Simulation summary

Formula, Symmetry, System, Functional, Remark, Result, expt.
Fr2VOF5, I4mm, "N substituting for O, 1 in 4", HSE06, doubtful, calculated widest gap in the density of states around E_F 1.986 eV, -
Cd2SeTe, Pmm2, "neutral Cd vacancy (site 5 of 6), 24-atom cell", HSE06, "doubtful: the run may have ended in a false, metastable or unconverged electronic or spin state", calculated widest gap in the density of states around E_F 1.252 eV; calculated ε(lowest unoccupied) − ε(highest occupied) 0.000 eV; total spin moment per cell 0.000 μ_B; highest spin moment of any atom 0.001 μ_B, -
SrCa2PbTe4, P2/m, "neutral H interstitial (H_i), 32-atom host supercell", HSE06, doubtful, calculated widest gap in the density of states around E_F 0.967 eV, -
Cd5Hg3Te8, P-4, "Zn substituting for Cd (site 2 of 4), 1 in 10", HSE06, -, calculated widest gap in the density of states around E_F 0.915 eV; calculated ε(lowest unoccupied) − ε(highest occupied) 0.915 eV, -
Cu2HgSnS2Se2, C2, -, HSE06, -, calculated widest gap in the density of states around E_F 0.535 eV; calculated ε(lowest unoccupied) − ε(highest occupied) 0.535 eV, -
α-trimagnesium dinitride, -, "Sr-on-Mg substitution (Sr_Mg), 1 of 24 replaced", r²SCAN, -, calculated widest gap in the density of states around E_F 1.781 eV; calculated ε(lowest unoccupied) − ε(highest occupied) 1.781 eV, undoped Mg3N2 (Ia-3): band gap = 2.8 eV
W2Se3Te, P-6m2, "neutral W-on-Te antisite, 48-atom cell", r2SCAN+rVV10, -, calculated widest gap in the density of states around E_F 0.458 eV; calculated ε(lowest unoccupied) − ε(highest occupied) 0.000 eV, -
La3YSc2O9, Cm, -, DSH, -, calculated widest gap in the density of states around E_F 6.402 eV; calculated ε(lowest unoccupied) − ε(highest occupied) 6.402 eV, -